Relaxed structures from a DFT study of interstitial Au in BAs (F-43m)

They can include metastable forms and reference structures, such as a clean host or a free molecule. Learned potentials proposed many of the starting structures, and made any amorphous part.

A periodic cell (As27AuB27, charge +3), relaxed in r2SCAN with forces of up to 0.29 eV/Å left:
55
Lattice="-7.1767 0 7.1767 0 7.1767 7.1767 -7.1767 7.1767 0" pbc="T T T"
B -4.81 4.788 0.033
B -0.075 2.298 2.283
B -7.171 4.779 2.392
B -2.411 4.771 2.394
B -4.806 7.144 2.39
As -3.602 3.583 3.591
As -5.989 5.966 3.594
As -8.37 8.366 3.617
B -4.815 0.057 4.822
B -2.412 2.395 4.785
B -4.795 4.773 4.782
B -0.077 4.798 4.803
B -7.173 7.164 4.784
B -2.403 7.156 4.795
B -4.823 9.443 4.805
B -9.418 4.814 4.854
As -5.992 3.58 5.975
As -3.608 5.969 5.978
As -6.005 8.346 6.035
As -10.77 8.391 6.009
As -8.406 10.759 6.003
As -8.327 6.021 6.067
B -4.836 2.342 7.135
B -7.19 4.754 7.175
B -2.419 4.785 7.159
B -9.589 7.181 7.198
B -4.783 7.154 7.177
B -2.365 9.502 7.199
B -7.195 9.574 7.187
B -7.185 14.306 7.155
As -10.778 10.695 8.257
As -8.398 3.579 8.369
As -10.777 5.974 8.389
As -6.024 6.008 8.374
As -13.166 8.317 8.35
As -8.38 8.369 8.392
As -3.607 8.37 8.376
As -5.996 10.756 8.39
As -8.374 13.119 8.364
B -5.044 4.553 9.251
B -2.359 7.203 9.48
B -7.198 7.172 9.592
B -9.589 9.553 9.573
B -4.792 9.567 9.572
As -8.408 5.979 10.769
As -10.778 8.299 10.763
As -5.987 8.377 10.769
As -13.457 10.653 10.785
As -8.309 10.748 10.769
As -10.544 13.521 10.95
Au -11.19 11.308 10.976
B -7.173 9.542 11.972
As -13.153 13.124 13.146
As -8.373 8.343 13.153
As -10.748 10.736 13.352

A periodic cell (As27AuB27, charge +1), relaxed in r2SCAN with forces of up to 0.30 eV/Å left:
55
Lattice="-7.1767 0 7.1767 0 7.1767 7.1767 -7.1767 7.1767 0" pbc="T T T"
B -0.039 0.064 0.094
B -2.301 2.299 0.08
B -4.49 4.564 0.26
B -4.736 2.356 2.43
B -7.13 4.785 2.4
B -9.553 7.134 2.433
B -7.2 9.524 2.376
As -3.568 3.59 3.586
As -5.949 5.982 3.587
As -8.363 8.355 3.603
B -4.76 0.083 4.751
B -7.15 2.396 4.787
B -9.492 4.782 4.786
B -4.763 4.781 4.788
B -7.145 7.168 4.785
B -9.563 9.564 4.784
As -5.961 3.589 5.977
As -8.334 5.986 5.977
As -3.569 5.979 5.972
As -5.939 8.331 5.973
As -10.748 8.386 5.974
As -8.42 10.774 5.967
B -7.154 4.777 7.179
B -9.542 7.187 7.153
B -4.751 7.161 7.185
B -11.945 9.575 7.18
B -7.133 9.577 7.169
B -9.559 11.97 7.183
As -8.345 8.387 8.339
As -8.352 3.586 8.381
As -10.724 6.013 8.368
As -5.961 5.983 8.357
As -3.559 8.33 8.401
As -13.137 8.38 8.383
As -10.741 10.77 8.359
As -8.353 13.138 8.387
As -5.913 10.715 8.472
B -9.576 4.791 9.547
B -4.757 4.79 9.536
B -7.155 7.193 9.543
B -11.942 7.175 9.566
B -9.533 9.578 9.552
As -13.145 10.723 10.595
As -8.418 6.016 10.672
As -10.714 8.354 10.724
As -5.955 8.395 10.734
As -8.331 10.766 10.744
As -10.767 13.129 10.799
B -7.345 4.857 11.855
B -11.879 9.484 11.939
B -9.554 7.174 11.955
Au -12.762 11.399 12.92
As -13.424 13.582 12.966
As -8.359 8.374 13.158
As -10.49 10.644 13.183

A periodic cell (As27AuB27, charge -1, net moment 2 μB), relaxed in r2SCAN with forces of up to 0.13 eV/Å left:
55
Lattice="-7.1767 0 7.1767 0 7.1767 7.1767 -7.1767 7.1767 0" pbc="T T T"
B -2.382 2.386 0.033
B -4.77 4.776 0.033
B -7.154 7.182 0.093
B -4.774 2.389 2.418
B -7.165 4.762 2.421
B -2.384 4.78 2.421
B -4.756 7.149 2.426
B -9.578 7.17 2.423
B -7.183 9.58 2.429
As -3.581 3.586 3.602
As -5.975 5.969 3.596
As -8.368 8.364 3.599
B -7.168 2.367 4.821
B -9.562 4.772 4.806
B -4.771 4.781 4.804
B -11.962 7.21 4.848
B -7.168 7.166 4.815
B -9.562 9.567 4.805
B -4.767 9.556 4.826
B -2.322 7.149 4.854
B -7.216 11.993 4.877
As -6.028 3.557 5.939
As -3.546 6.028 5.95
As -8.359 5.978 6.004
As -10.759 8.371 5.989
As -5.981 8.353 6.012
As -8.36 10.762 5.996
B -4.822 2.349 7.062
B -2.292 4.85 7.078
B -7.17 4.767 7.198
B -9.564 7.176 7.198
B -4.762 7.175 7.201
B -7.168 9.564 7.202
As -3.95 4.021 7.655
As -8.367 3.587 8.388
As -10.751 5.973 8.385
As -5.988 5.99 8.387
As -8.345 8.35 8.372
As -13.116 8.395 8.416
As -3.581 8.37 8.389
As -5.972 10.756 8.389
As -8.366 13.142 8.407
B -7.166 7.171 9.572
B -5.026 5.029 9.841
B -9.291 9.299 9.795
Au -10.947 10.499 9.81
As -8.352 5.985 10.782
As -5.982 8.364 10.778
As -8.295 10.725 10.82
As -10.787 13.231 10.849
As -10.697 8.225 10.855
As -13.281 10.803 10.879
As -8.341 8.366 13.2
As -10.753 10.756 13.183
As -13.154 13.171 13.209

A periodic cell (As27AuB27, charge -3), relaxed in r2SCAN:
55
Lattice="-7.1767 0 7.1767 0 7.1767 7.1767 -7.1767 7.1767 0" pbc="T T T"
B -4.791 4.788 0.048
B -2.407 2.401 0.051
B -7.186 7.181 0.123
B -4.782 2.399 2.455
B -7.178 4.768 2.458
B -2.404 4.778 2.454
B -9.6 7.181 2.456
B -4.768 7.183 2.454
B -7.185 9.597 2.455
As -3.594 3.585 3.64
As -5.983 5.985 3.626
As -8.406 8.405 3.635
B -9.586 4.794 4.805
B -4.786 4.785 4.844
B -7.194 7.194 4.839
B -4.794 9.588 4.803
B -7.149 2.398 4.88
B -2.402 7.15 4.868
B -9.616 9.601 4.908
As -10.856 8.219 5.915
As -8.23 10.847 5.925
As -5.991 3.58 6.023
As -8.383 5.99 6.022
As -3.583 5.991 6.016
As -5.989 8.385 6.019
B -4.872 2.287 7.052
B -2.299 4.869 7.051
B -7.186 4.795 7.223
B -9.61 7.165 7.212
B -4.796 7.183 7.221
B -7.165 9.607 7.214
As -10.301 10.287 7.285
As -8.379 3.599 8.414
As -10.771 5.976 8.418
As -6.025 6.023 8.409
As -13.147 8.396 8.436
As -8.405 8.405 8.387
As -3.603 8.375 8.417
As -5.976 10.766 8.42
As -8.396 13.139 8.439
Au -10.754 10.814 9.463
B -7.228 7.224 9.57
B -5.017 5.016 9.735
B -9.338 9.349 9.862
As -8.368 6.007 10.792
As -6.014 8.365 10.796
As -13.212 10.837 10.814
As -10.839 13.21 10.817
As -10.718 8.316 10.865
As -8.306 10.716 10.875
B -4.854 7.139 11.992
B -14.321 12.02 11.993
As -8.366 8.364 13.221
As -10.774 10.775 13.177
As -13.18 13.171 13.202

A periodic cell (As27AuB27, charge -2, net moment 1 μB), relaxed in r2SCAN with forces of up to 0.26 eV/Å left:
55
Lattice="-7.1767 0 7.1767 0 7.1767 7.1767 -7.1767 7.1767 0" pbc="T T T"
B -2.404 2.4 0.043
B -4.794 4.792 0.039
B -7.187 7.18 0.11
B -4.791 2.397 2.436
B -7.184 4.769 2.442
B -2.4 4.789 2.435
B -9.603 7.178 2.441
B -4.77 7.186 2.439
B -7.182 9.599 2.44
As -3.592 3.588 3.613
As -5.986 5.986 3.609
As -8.383 8.381 3.599
B -9.587 4.796 4.814
B -4.787 4.785 4.819
B -7.188 7.186 4.826
B -9.578 9.571 4.819
B -4.797 9.586 4.812
B -7.144 2.391 4.878
B -2.396 7.145 4.868
As -10.821 8.284 5.925
As -8.288 10.814 5.928
As -5.985 3.589 6.012
As -8.379 5.988 6.018
As -3.592 5.983 6.008
As -5.99 8.378 6.015
B -4.862 2.312 7.062
B -2.324 4.851 7.059
B -7.178 4.796 7.218
B -9.594 7.173 7.207
B -4.798 7.175 7.217
B -7.174 9.591 7.207
As -10.286 10.268 7.469
As -8.378 3.599 8.402
As -10.771 5.983 8.4
As -6.015 6.013 8.408
As -13.146 8.402 8.42
As -8.381 8.381 8.399
As -3.603 8.375 8.403
As -5.984 10.768 8.401
As -8.407 13.136 8.421
B -7.208 7.207 9.576
Au -10.772 10.837 9.578
B -5.043 5.041 9.786
B -9.335 9.342 9.859
As -8.372 6.002 10.792
As -6.006 8.37 10.794
As -13.233 10.837 10.833
As -10.841 13.237 10.838
As -10.728 8.307 10.867
As -8.299 10.724 10.876
B -7.176 4.833 12.006
B -4.842 7.178 12.009
As -8.366 8.364 13.218
As -10.776 10.774 13.183
As -13.182 13.176 13.2

A periodic cell (As27AuB27, net moment 1 μB), relaxed in r2SCAN with forces of up to 0.27 eV/Å left:
55
Lattice="-7.1767 0 7.1767 0 7.1767 7.1767 -7.1767 7.1767 0" pbc="T T T"
B -2.381 2.387 0.027
B -4.773 4.778 0.026
B -7.143 7.184 0.084
B -4.778 2.39 2.415
B -0.019 2.397 2.413
B -7.162 4.757 2.425
B -2.381 4.782 2.417
B -4.756 7.131 2.43
B -9.567 7.183 2.411
As -3.583 3.588 3.597
As -5.976 5.964 3.601
As -8.373 8.371 3.597
B -7.151 2.374 4.834
B -9.562 4.776 4.795
B -4.771 4.782 4.804
B -11.963 7.204 4.822
B -7.172 7.173 4.798
B -4.766 9.542 4.843
B -9.563 9.577 4.799
B -2.301 7.116 4.894
B -7.2 12.009 4.863
As -6.008 3.575 5.96
As -8.376 5.984 5.987
As -3.558 6.001 5.986
As -10.763 8.379 5.985
As -5.983 8.369 5.996
As -8.36 10.77 5.994
B -4.825 2.371 7.104
B -2.29 4.853 7.128
B -7.185 4.785 7.188
B -9.571 7.183 7.189
B -4.779 7.19 7.194
B -7.168 9.572 7.191
As -3.941 4.037 7.806
As -8.373 3.589 8.379
As -10.751 5.97 8.381
As -6.042 6.045 8.369
As -13.111 8.39 8.42
As -8.363 8.371 8.356
As -3.584 8.376 8.384
As -5.971 10.759 8.385
As -8.349 13.15 8.414
B -4.94 5 9.649
B -7.197 7.2 9.572
B -9.278 9.291 9.814
Au -11.011 10.372 9.922
As -8.357 5.984 10.781
As -5.984 8.374 10.776
As -8.287 10.721 10.828
As -13.291 10.812 10.833
As -10.776 13.221 10.802
As -10.67 8.155 10.878
As -8.332 8.366 13.207
As -10.752 10.757 13.189
As -13.143 13.176 13.2

A periodic cell (As27AuB27, charge +2, net moment 1 μB), relaxed in r2SCAN with forces of up to 0.21 eV/Å left:
55
Lattice="-7.1767 0 7.1767 0 7.1767 7.1767 -7.1767 7.1767 0" pbc="T T T"
B -2.357 2.324 0.037
B -4.808 4.785 0.036
B -2.357 0.035 2.322
B -0.08 2.29 2.306
B -7.173 4.779 2.396
B -2.41 4.769 2.397
B -4.806 7.146 2.393
As -3.602 3.582 3.59
As -5.991 5.968 3.594
As -8.379 8.361 3.597
B -4.822 0.058 4.827
B -2.412 2.389 4.785
B -4.797 4.773 4.787
B -0.068 4.791 4.795
B -7.18 7.167 4.788
B -2.4 7.152 4.798
B -4.805 9.453 4.825
B -9.413 4.795 4.891
As -5.992 3.581 5.977
As -3.608 5.971 5.978
As -10.776 8.386 6.002
As -6.011 8.355 6.013
As -8.402 10.758 5.991
As -8.332 6.013 6.057
B -4.828 2.344 7.141
B -7.183 4.769 7.186
B -2.419 4.779 7.163
B -9.589 7.18 7.2
B -4.788 7.17 7.175
B -7.196 9.574 7.188
B -7.185 14.301 7.161
As -13.169 8.32 8.349
As -10.79 10.702 8.255
As -8.391 3.577 8.368
As -10.777 5.974 8.385
As -6.023 6.019 8.358
As -8.382 8.37 8.384
As -3.603 8.367 8.371
As -5.996 10.757 8.386
As -8.382 13.12 8.366
B -5.055 4.577 9.275
B -7.198 7.177 9.591
B -9.588 9.554 9.575
B -4.792 9.565 9.575
As -13.45 10.679 10.731
As -8.406 5.979 10.764
As -10.775 8.298 10.766
As -5.991 8.378 10.768
As -8.309 10.746 10.773
As -10.573 13.506 10.935
Au -11.155 11.287 10.966
B -7.172 9.542 11.979
As -13.154 13.121 13.139
As -8.372 8.341 13.154
As -10.745 10.72 13.35

A periodic cell (As27AuB27, charge +1), relaxed in r2SCAN with forces of up to 0.34 eV/Å left:
55
Lattice="-7.1767 0 7.1767 0 7.1767 7.1767 -7.1767 7.1767 0" pbc="T T T"
B -7.187 7.169 0.024
B -4.795 2.398 2.405
B -7.188 4.788 2.41
B -9.581 7.17 2.413
B -4.818 7.189 2.421
B -7.177 9.548 2.43
B -2.406 4.723 2.461
As -3.618 3.588 3.613
As -5.997 5.986 3.604
As -8.391 8.369 3.6
B -7.207 2.401 4.81
B -2.412 2.397 4.792
B -4.804 4.794 4.809
B -7.188 7.181 4.79
B -2.396 7.18 4.84
B -4.777 9.525 4.822
B -7.125 11.871 4.883
As -8.403 5.98 5.906
As -10.869 8.417 5.916
As -6.004 3.593 5.988
As -3.603 5.981 6.003
As -5.994 8.347 6.011
As -8.381 10.76 5.992
B -9.736 7.239 7.017
B -4.82 2.406 7.199
B -7.186 4.769 7.205
B -4.779 7.173 7.215
B -7.147 9.618 7.158
B -2.407 9.554 7.2
B -4.82 11.921 7.17
B -9.576 11.963 7.204
As -8.612 8.751 8.161
As -8.38 3.529 8.402
As -5.859 5.909 8.419
As -10.92 5.972 8.356
As -13.178 8.374 8.387
As -3.596 8.373 8.394
As -10.793 10.78 8.392
As -5.989 10.764 8.387
As -8.382 13.157 8.389
Au -8.459 6.516 8.61
B -9.624 9.632 9.627
B -11.929 11.908 9.627
B -6.902 6.943 9.881
As -10.756 8.349 10.775
As -5.987 8.414 10.795
As -13.145 10.723 10.798
As -8.387 10.775 10.779
As -10.779 13.157 10.784
As -8.324 5.891 11.011
B -4.83 7.182 11.957
B -9.596 11.942 11.962
As -8.381 8.376 13.186
As -10.769 10.749 13.172
As -13.162 13.15 13.177

A periodic cell (As27AuB27, net moment 1 μB), relaxed in r2SCAN with forces of up to 0.39 eV/Å left:
55
Lattice="-7.1767 0 7.1767 0 7.1767 7.1767 -7.1767 7.1767 0" pbc="T T T"
B -4.848 4.836 0.02
B -4.804 2.449 2.391
B -0.057 2.376 2.421
B -2.52 4.684 2.372
B -4.834 7.178 2.437
As -3.658 3.593 3.614
As -6.034 5.984 3.615
As -8.432 8.37 3.608
B -7.231 2.433 4.836
B -2.452 2.391 4.807
B -4.847 4.782 4.811
B -7.23 7.182 4.813
B -4.853 9.586 4.829
B -7.182 11.858 4.854
B -2.759 7.429 5.128
As -6.032 3.6 6.016
As -8.421 5.985 6.002
As -3.672 5.961 6.025
As -10.816 8.371 6.005
As -6.027 8.37 6.003
As -8.432 10.768 5.996
B -4.836 2.391 7.209
B -7.24 4.784 7.207
B -2.442 4.788 7.202
B -9.611 7.183 7.2
B -4.83 7.159 7.198
B -0.058 7.175 7.228
B -7.223 9.609 7.161
B -2.509 9.618 7.242
As -8.404 8.427 8.313
As -8.455 3.554 8.361
As -10.806 5.993 8.408
As -5.992 5.971 8.361
As -13.201 8.362 8.402
As -3.657 8.375 8.385
As -10.814 10.772 8.392
As -6.032 10.796 8.378
As -8.432 13.158 8.402
B -7.028 7.331 9.383
B -4.829 4.779 9.606
B -2.454 7.185 9.593
B -9.62 9.58 9.598
B -7.229 11.973 9.598
As -8.014 5.342 10.331
As -5.917 8.445 10.75
As -10.891 8.427 10.807
As -13.169 10.713 10.807
As -8.427 10.79 10.793
As -10.813 13.159 10.785
Au -8.306 7.446 11.081
B -4.827 7.185 11.977
B -9.625 11.975 11.995
As -10.836 10.793 13.18
As -13.238 13.174 13.151
As -8.478 8.447 13.346

A periodic cell (As27AuB27, net moment 1 μB), relaxed in r2SCAN with forces of up to 0.25 eV/Å left:
55
Lattice="-7.1767 0 7.1767 0 7.1767 7.1767 -7.1767 7.1767 0" pbc="T T T"
B -2.382 2.367 0.019
B -7.173 7.16 0.02
B -2.382 4.765 2.414
B -4.754 7.145 2.393
As -8.349 8.386 3.436
As -5.911 5.922 3.527
As -3.59 3.574 3.586
B -6.986 7.098 4.707
B -2.407 2.439 4.803
B -4.767 4.76 4.804
B -2.388 7.163 4.801
B -4.763 9.557 4.8
B -7.178 11.96 4.807
As -8.101 5.53 5.806
Au -8.769 7.716 5.765
As -5.968 3.568 6.004
As -3.577 5.961 5.989
As -5.91 8.352 5.985
As -11.045 8.457 6.024
As -8.364 10.789 5.985
B -4.767 7.151 7.2
B -7.181 9.549 7.191
B -4.776 11.937 7.184
B -9.56 11.954 7.2
B -4.857 2.456 7.275
B -7.12 4.699 7.279
B -9.855 7.402 7.471
As -8.367 3.559 8.4
As -10.775 5.931 8.389
As -5.979 5.979 8.399
As -13.151 8.353 8.397
As -3.589 8.351 8.379
As -5.967 10.748 8.364
As -10.76 10.778 8.405
As -8.369 13.133 8.374
As -8.406 8.411 8.468
B -7.198 7.167 9.59
B -4.787 9.546 9.58
B -14.309 9.582 9.568
B -9.579 9.58 9.615
B -7.174 11.93 9.568
B -11.949 11.977 9.618
B -9.565 14.333 9.554
As -8.372 10.721 10.742
As -8.375 5.966 10.776
As -10.76 8.354 10.77
As -5.993 8.354 10.759
As -13.144 10.765 10.791
As -10.739 13.161 10.813
B -9.568 11.846 11.941
B -4.843 7.157 11.985
B -7.176 9.547 11.979
As -8.366 8.352 13.167
As -10.759 10.734 13.167
As -13.166 13.13 13.168

A periodic cell (As27AuB27, charge -1), relaxed in r2SCAN with forces of up to 0.59 eV/Å left:
55
Lattice="-7.1767 0 7.1767 0 7.1767 7.1767 -7.1767 7.1767 0" pbc="T T T"
B -2.391 2.4 0.023
B -4.76 4.763 0.009
B -4.767 2.386 2.408
B -7.153 4.772 2.415
B -2.368 4.778 2.44
B -9.547 7.166 2.386
B -0.05 2.515 2.464
B -4.434 6.915 2.737
As -3.567 3.576 3.601
As -8.335 8.371 3.565
As -5.917 5.926 3.67
B -7.152 2.406 4.793
B -9.555 4.781 4.794
B -4.727 4.785 4.805
B -11.964 7.168 4.801
B -7.147 7.174 4.784
B -9.553 9.526 4.793
As -5.935 3.682 5.908
As -8.368 6.006 5.974
As -3.55 5.979 5.983
As -10.785 8.38 6.011
As -5.962 8.367 5.983
As -8.364 10.741 5.977
B -0.122 7.002 7.042
B -4.731 2.561 7.125
B -7.17 4.83 7.184
B -9.564 7.175 7.198
B -4.762 7.171 7.184
B -7.161 9.558 7.188
B -9.571 11.921 7.196
As -6.536 2.043 7.827
As -8.434 3.679 8.418
As -10.675 5.911 8.401
As -5.963 5.99 8.378
As -8.363 8.369 8.381
As -3.577 8.37 8.374
As -10.744 10.762 8.389
As -5.965 10.755 8.38
As -8.401 13.096 8.354
Au -12.946 7.279 8.508
B -7.164 7.175 9.587
B -9.556 9.556 9.589
B -11.943 11.964 9.581
As -8.355 5.981 10.786
As -10.685 8.349 10.83
As -5.97 8.374 10.77
As -13.134 10.751 10.767
As -8.356 10.758 10.764
As -10.75 13.164 10.771
B -14.33 11.912 11.933
B -9.519 7.195 12.012
B -11.935 9.551 11.965
As -13.166 13.089 13.103
As -8.355 8.372 13.166
As -10.754 10.75 13.158

A periodic cell (As27AuB27, charge -1, net moment 2 μB), relaxed in r2SCAN with forces of up to 0.43 eV/Å left:
55
Lattice="-7.1767 0 7.1767 0 7.1767 7.1767 -7.1767 7.1767 0" pbc="T T T"
B -2.385 2.41 0.032
B -4.775 4.787 0.037
B -4.779 2.397 2.414
B -7.161 4.788 2.417
B -9.557 7.18 2.398
B -0.031 2.491 2.492
B -2.337 4.755 2.462
B -4.472 6.959 2.708
As -3.579 3.584 3.608
As -8.347 8.371 3.588
As -5.931 5.953 3.656
B -0.01 4.746 4.749
B -4.785 0.003 4.789
B -7.152 2.409 4.807
B -9.551 4.797 4.805
B -4.756 4.793 4.805
B -7.144 7.182 4.796
B -9.561 9.54 4.807
As -5.944 3.659 5.941
As -8.351 6.004 5.977
As -3.571 5.994 5.979
As -10.775 8.379 6.02
As -5.964 8.384 5.988
As -8.372 10.752 5.984
B -0.213 6.994 6.991
B -4.73 2.545 7.147
B -7.163 4.814 7.194
B -9.517 7.193 7.203
B -4.77 7.185 7.189
B -7.162 9.571 7.196
B -9.587 11.937 7.19
As -6.387 1.866 7.997
Au -12.834 6.913 8.224
As -8.388 3.637 8.412
As -10.571 5.922 8.409
As -5.967 5.999 8.384
As -8.356 8.392 8.382
As -3.582 8.384 8.381
As -10.744 10.781 8.386
As -5.976 10.76 8.379
As -8.433 13.106 8.363
B -7.168 7.19 9.589
B -9.554 9.585 9.589
B -11.949 11.974 9.586
As -8.368 5.996 10.782
As -10.723 8.41 10.799
As -5.97 8.388 10.773
As -13.142 10.772 10.781
As -8.364 10.764 10.774
As -10.749 13.171 10.774
B -9.564 7.216 11.98
B -11.947 9.585 11.989
As -13.175 13.094 13.034
As -8.384 8.393 13.15
As -10.751 10.774 13.174

A periodic cell (As27AuB27, charge +2, net moment 1 μB), relaxed in r2SCAN with forces of up to 0.28 eV/Å left:
55
Lattice="-7.1767 0 7.1767 0 7.1767 7.1767 -7.1767 7.1767 0" pbc="T T T"
B -0.233 2.067 2.076
B -2.468 4.798 2.375
B -4.79 7.157 2.409
Au -0.715 3.586 3.382
As -3.666 3.577 3.585
As -5.989 5.956 3.585
As -8.436 8.187 3.569
B -4.787 0.008 4.783
B -2.421 2.381 4.791
B -4.81 4.778 4.793
B -7.175 7.135 4.781
B -2.451 7.188 4.828
B -4.745 9.492 4.838
B -7.18 12.082 4.957
As -5.988 3.57 5.967
As -8.384 5.968 5.975
As -3.625 5.963 5.995
As -10.769 8.37 5.986
As -6.014 8.355 5.985
As -8.391 10.77 6.096
B -7.182 4.765 7.136
B -2.482 9.486 7.115
B -4.786 2.397 7.168
B -2.433 4.787 7.205
B -4.841 7.14 7.186
B -9.57 7.173 7.173
B -0.018 7.168 7.188
B -7.178 9.548 7.202
B -4.792 11.947 7.191
As -8.461 3.55 8.153
As -13.113 8.333 8.345
As -6.024 5.944 8.392
As -10.784 5.992 8.359
As -3.641 8.337 8.364
As -8.383 8.363 8.378
As -10.768 10.749 8.376
As -5.992 10.754 8.378
As -8.385 13.134 8.373
B -4.747 4.795 9.539
B -2.461 7.106 9.521
B -7.185 7.183 9.572
B -4.816 9.546 9.562
B -9.575 9.558 9.577
B -7.189 11.944 9.572
As -8.422 6.101 10.789
As -10.767 8.358 10.766
As -5.992 8.365 10.766
As -8.381 10.752 10.763
As -10.769 13.156 10.773
As -12.823 10.923 10.99
B -7.192 9.556 11.958
B -9.576 11.941 11.957
As -8.384 8.353 13.15
As -10.768 10.755 13.17
As -13.126 13.214 13.223

A periodic cell (As27AuB27, charge +1), relaxed in r2SCAN with forces of up to 0.23 eV/Å left:
55
Lattice="-7.1767 0 7.1767 0 7.1767 7.1767 -7.1767 7.1767 0" pbc="T T T"
B -2.402 2.377 0.024
B -4.813 4.792 0.026
B -7.189 7.179 0.026
B -4.786 2.403 2.399
B -7.195 4.789 2.416
B -2.396 4.795 2.418
B -9.578 7.171 2.414
B -4.822 7.199 2.439
B -7.172 9.548 2.431
As -3.59 3.597 3.589
As -5.986 5.983 3.593
As -8.38 8.375 3.593
B -7.188 2.388 4.803
B -2.394 2.406 4.789
B -4.782 4.791 4.791
B -7.175 7.184 4.756
B -2.41 7.188 4.834
B -7.177 11.952 4.839
B -4.824 9.546 4.86
As -8.391 5.919 5.744
As -10.812 8.412 5.94
As -5.95 3.553 5.952
As -3.591 5.981 5.991
As -6.026 8.343 6.04
As -8.385 10.778 5.991
B -7.085 4.623 7.175
B -4.752 7.175 7.198
B -9.773 7.317 7.203
B -11.97 9.569 7.192
B -7.193 9.622 7.197
B -9.579 11.965 7.205
Au -8.067 6.353 8.024
As -8.364 3.51 8.394
As -5.752 5.888 8.422
As -10.87 6.01 8.406
As -13.167 8.376 8.385
As -3.59 8.374 8.389
As -8.496 8.648 8.409
As -10.78 10.766 8.396
As -5.989 10.778 8.39
As -8.383 13.159 8.389
B -9.655 9.632 9.681
B -11.917 11.89 9.672
B -7.129 7.179 9.761
As -10.801 8.37 10.821
As -5.968 8.403 10.791
As -13.175 10.743 10.816
As -8.39 10.768 10.793
As -10.777 13.155 10.791
As -8.379 5.977 10.881
B -9.642 11.904 11.949
B -4.807 7.18 11.974
As -8.379 8.376 13.177
As -10.793 10.753 13.203
As -13.168 13.165 13.179

A periodic cell (As27AuB27, net moment 1 μB), relaxed in r2SCAN with forces of up to 0.15 eV/Å left:
55
Lattice="-7.1767 0 7.1767 0 7.1767 7.1767 -7.1767 7.1767 0" pbc="T T T"
Au -4.21 5.585 3.341
As -6.408 6.252 3.366
As -3.485 3.299 3.587
As -8.373 8.378 3.573
B -7.242 7.228 4.845
B -9.489 9.489 4.838
B -4.531 4.487 5.047
As -6.011 3.575 5.951
As -3.533 5.941 6.041
As -8.382 5.98 5.971
As -10.766 8.373 5.969
As -5.966 8.366 5.969
As -8.346 10.763 5.976
B -4.798 2.419 7.134
B -9.538 7.214 7.14
B -7.177 4.784 7.158
B -4.779 7.148 7.16
B -7.148 9.573 7.185
B -9.543 11.944 7.186
As -10.749 6.004 8.184
As -8.373 3.578 8.324
As -5.981 5.971 8.349
As -3.593 8.348 8.329
As -13.202 8.44 8.267
As -10.771 10.767 8.34
As -8.4 13.153 8.312
As -8.357 8.38 8.363
As -5.961 10.78 8.38
B -12.03 7.361 9.446
B -7.187 2.404 9.547
B -9.569 9.584 9.543
B -7.273 11.955 9.503
B -9.507 4.744 9.555
B -4.783 4.782 9.552
B -7.16 7.17 9.554
B -2.399 7.171 9.551
B -4.784 9.503 9.553
As -8.325 5.98 10.737
As -10.776 8.435 10.726
As -5.992 8.357 10.742
As -13.164 10.768 10.736
As -8.389 10.767 10.735
As -10.771 13.158 10.74
B -7.166 4.784 11.95
B -9.575 7.167 11.933
B -4.784 7.176 11.947
B -11.973 9.579 11.944
B -7.186 9.573 11.927
B -9.579 11.965 11.944
As -8.375 8.379 13.102
As -10.774 10.759 13.126
As -13.17 13.157 13.122
B -7.195 7.179 14.313
B -9.579 9.555 14.322
B -11.972 11.961 14.299

A periodic cell (As27AuB27, charge -1), relaxed in r2SCAN with forces of up to 0.44 eV/Å left:
55
Lattice="-7.1767 0 7.1767 0 7.1767 7.1767 -7.1767 7.1767 0" pbc="T T T"
B -0.04 2.439 2.399
B -2.42 4.773 2.42
B -4.826 7.203 2.382
As -8.34 8.412 3.507
As -3.615 3.6 3.573
As -6.003 5.992 3.58
B -2.357 2.449 4.645
B -4.819 4.788 4.786
B -0.047 4.795 4.841
B -7.195 7.197 4.774
B -2.428 7.196 4.785
B -4.825 9.588 4.783
As -10.301 7.837 5.159
As -6.036 3.624 5.97
As -8.379 5.969 5.969
As -3.626 5.998 5.971
As -6.01 8.387 5.969
As -8.444 10.755 5.989
B -7.216 4.809 7.146
B -7.202 0.034 7.184
B -2.454 4.806 7.189
B -4.823 7.19 7.178
Au -10.688 8.635 7.193
B -7.207 9.571 7.181
B -2.422 9.581 7.178
B -4.804 11.975 7.178
B -5.097 2.686 7.394
B -9.385 6.982 7.368
As -8.398 13.166 8.344
As -8.401 3.613 8.358
As -10.77 5.941 8.414
As -6.034 5.997 8.365
As -8.325 8.349 8.438
As -3.616 8.378 8.357
As -13.261 8.45 8.406
As -6.008 10.777 8.358
As -10.888 10.902 8.436
B -2.417 7.177 9.544
B -4.891 4.829 9.603
B -7.174 7.18 9.621
B -9.619 9.601 9.575
B -4.811 9.575 9.56
B -7.207 11.974 9.566
As -10.834 13.101 10.691
As -8.398 5.984 10.782
As -10.805 8.393 10.76
As -6.007 8.382 10.76
As -13.217 10.791 10.774
As -8.401 10.775 10.764
B -4.895 7.103 11.84
B -7.202 9.584 11.962
B -9.608 11.958 11.955
As -10.795 10.771 13.147
As -8.402 8.388 13.151
As -13.181 13.185 13.161
